Calculated properties

TlW$_6$O$_{18}$ (P6mm), Nb$_{W}$ center (site 1 of 2), 1 of 6 replaced | PBEsol | lattice parameter along the a axis 7.396 Å | lattice parameter c 7.813 Å | ⟨d$_{NN}$⟩ (dopant site, 6-fold coordination) 1.979 Å | relative variation of the volume per atom 1.860 %
HfZrSi$_2$O$_8$ (I$\bar{4}$m2) | PBE | lattice parameter along the a axis 6.661 Å | lattice parameter c 6.019 Å
Ni$_2$In$_3$ (P$\bar{3}$m1), Sn$_{In}$ center (6-fold site), 1 of 18 replaced | PBE | lattice parameter along the a axis 4.427 Å | lattice parameter c 5.382 Å | ⟨d$_{NN}$⟩ (dopant site, 6-fold coordination) 2.627 Å | relative variation of the volume per atom -0.018 %
CrSiTe$_3$, 2D sheet | r2SCAN | lattice parameter along the a axis 6.832 Å | out-of-plane distance between the outermost atoms 3.458 Å
MnCoAs (Pmm2) | PBEsol | lattice parameter along the a axis 3.521 Å | unit-cell parameter b 3.541 Å | lattice parameter c 5.949 Å | calculated density 8.453 g/cm^3 | average nearest-neighbor distance 2.335 Å | shortest interatomic distance d$_{min}$ 2.316 Å
BeZnSe2 (P3m1), N substituting for Se (next to 3 Be and 1 Zn), 1 in 18 | PBE | lattice parameter along the a axis 3.780 Å | lattice parameter c 6.347 Å | ⟨d$_{NN}$⟩ (dopant site, 4-fold coordination) 1.777 Å | relative variation of the volume per atom -4.015 %
Ga2Al3P5 (Cm), Si substituting for Ga, 1 in 6 | PBEsol | lattice parameter along the a axis 6.693 Å | unit-cell parameter b 19.16 Å | lattice parameter c 3.857 Å | ⟨d$_{NN}$⟩ (dopant site, 4-fold coordination) 2.278 Å | relative variation of the volume per atom -1.055 %
InGaSb$_2$ (Cm), Zn$_{Ga}$ center (6-fold site), 1 of 8 replaced | r2SCAN | lattice parameter along the a axis 6.560 Å | unit-cell parameter b 5.562 Å | lattice parameter c 11.16 Å | ⟨d$_{NN}$⟩ (dopant site, 6-fold coordination) 2.879 Å | relative variation of the volume per atom -0.454 %
wurtzite CdSe (P63mc) | PBEsol | lattice parameter along the a axis 4.308 Å | lattice parameter c 7.030 Å | calculated density 5.624 g/cm^3 | average nearest-neighbor distance 2.636 Å | shortest interatomic distance d$_{min}$ 2.636 Å; vs experimental value: a = 6.05 Å, density = 5.67 g/cm³ (hexagonal)
LiRh2As (Fm-3m), Co substituting for Rh, 1 in 16 | PBEsol | lattice parameter along the a axis 5.834 Å | ⟨d$_{NN}$⟩ (dopant site, 8-fold coordination) 2.474 Å | relative variation of the volume per atom -0.868 %
WMoO$_6$ (P4mm) | PBEsol | lattice parameter along the a axis 5.304 Å | lattice parameter c 3.964 Å
CuAlSe$_2$ (Amm2), Si$_{Al}$ center, 1 of 9 replaced | rev-vdW-DF2 | lattice parameter along the a axis 3.549 Å | unit-cell parameter b 3.543 Å | lattice parameter c 12.94 Å | ⟨d$_{NN}$⟩ (dopant site, 5-fold coordination) 2.596 Å | relative variation of the volume per atom 0.071 %
vacancy-ordered double perovskite Rb$_2$PtI$_6$ | PBEsol | lattice parameter along the a axis 11.14 Å | calculated density 5.411 g/cm^3 | average nearest-neighbor distance 2.953 Å | average bond length from Rb to its 12 closest atoms 3.942 Å; vs experimental value: a = 11.217 Å (diffraction)
WGeSi (C2/m) | PBEsol | lattice parameter along the a axis 8.643 Å | unit-cell parameter b 3.257 Å | lattice parameter c 12.64 Å | calculated density 11.11 g/cm^3 | average nearest-neighbor distance 2.621 Å | conventional unit-cell parameter β 107.1 degrees
corundum-type In$_2$S$_3$ | PBE | lattice parameter along the a axis 6.664 Å | lattice parameter c 17.89 Å | calculated density 4.720 g/cm^3 | average nearest-neighbor distance 2.593 Å | average bond length from In to its 6 closest atoms 2.664 Å; vs experimental value: a = 6.561, c = 17.57 Å (diffraction); In2S3 (β, I41/amd): density = 4.63 g/cm³ (300 K)
layered hexagonal AlN, Si$_{Al}$ center, 1 of 16 replaced | PBEsol | lattice parameter along the a axis 3.305 Å | lattice parameter c 4.127 Å | ⟨d$_{NN}$⟩ (dopant site, 5-fold coordination) 1.879 Å | relative variation of the volume per atom -0.090 %
NbTi$_3$Si$_2$Ge$_2$ (Pmmm), Al$_{Ge}$ center, 25% Al doping | r2SCAN | lattice parameter along the a axis 3.643 Å | unit-cell parameter b 4.407 Å | lattice parameter c 7.682 Å | ⟨d$_{NN}$⟩ (dopant site, 12-fold coordination) 2.815 Å | relative variation of the volume per atom -0.986 %
SnGe$_4$C (P3m1), In$_{Sn}$ center, 1 of 4 replaced | r2SCAN | lattice parameter along the a axis 3.850 Å | lattice parameter c 9.799 Å | ⟨d$_{NN}$⟩ (dopant site, 4-fold coordination) 2.581 Å | relative variation of the volume per atom -0.671 %
ErP (Fm-3m) | PBE | lattice parameter along the a axis 5.644 Å; vs experimental value: a = 5.606 Å (NaCl type)
ReSTe (F-43m) | PBE | lattice parameter along the a axis 10.18 Å; vs experimental value: a = 10.057 Å (diffraction)
KSnAs, (10$\bar{1}$0)-oriented film, film thickness ~7 Å | PBEsol | lattice parameter along the a axis 4.099 Å | unit-cell parameter b 12.69 Å | average nearest-neighbor distance 2.844 Å | out-of-plane distance between the outermost atoms 6.132 Å
NbCo$_2$ (Fd$\bar{3}$m), Au$_{Co}$ center, 1 of 16 replaced | PBEsol | lattice parameter along the a axis 6.699 Å | ⟨d$_{NN}$⟩ (dopant site, 6-fold coordination) 2.466 Å | relative variation of the volume per atom 2.815 %
GeSiS4 (I-4), B substituting for Si, 1 in 5 | PBE | lattice parameter along the a axis 5.641 Å | lattice parameter c 8.922 Å | ⟨d$_{NN}$⟩ (dopant site, 4-fold coordination) 1.931 Å | relative variation of the volume per atom -2.845 %
MnFeP$_2$S$_6$ (C2) | rev-vdW-DF2 | lattice parameter along the a axis 5.905 Å | unit-cell parameter b 10.22 Å | lattice parameter c 6.600 Å | calculated density 3.193 g/cm^3 | average nearest-neighbor distance 2.140 Å | conventional unit-cell parameter β 107.5 degrees